First-principles data

rhombohedral ordered MgSe₀.₅Te₀.₅ [R3̄m] (at 1 gigapascals) was studied in DFT-PBEsol, where its volume equals 22.6 Å³ per atom.
Pb3Sn2SeTe4 [I4mm] (+2.4% uniaxial strain along [100]) was studied in DFT-PBEsol, where its volume equals 31.7 Å³ per atom.
orthorhombic ordered Si₀.₅Ge₀.₁₂₅Sn₀.₃₇₅ [Pmm2] (at 2 gigapascals) was studied in HISS, where its volume equals 24.4 Å³ per atom.
Cs2MoF5 [P4/mmm] was studied in DFT-r2SCAN (remark: not the ground state), where its volume equals 23.0 Å³ per atom.
Measurements on unstrained MnIr (P4/mmm) find a volume of 13.53 Å³/atom (diffraction). L10 MnIr [P4/mmm] (+0.75% axial strain in the [001] direction) was studied in DFT-HSE06, where its volume equals 14.5 Å³ per atom.
Measurements on Au2S (Pn-3m) at ambient pressure find a volume of 21.09 Å³/atom (diffraction). Within PET-OMAD-S+D3(BJ) (machine-learned potential), cubic Au₂S [Pn3̄m] (at 1 gigapascals) is found to have a volume of 22.9 Å³ per atom.
TiCoAgCu [P4mm] (at 2 GPa) was studied in DFT-r2SCAN, where its volume equals 13.6 Å³ per atom.
vacancy-ordered double perovskite SnRb₂Br₆ was studied in DFT-r2SCAN, where its volume equals 34.5 Å³ per atom.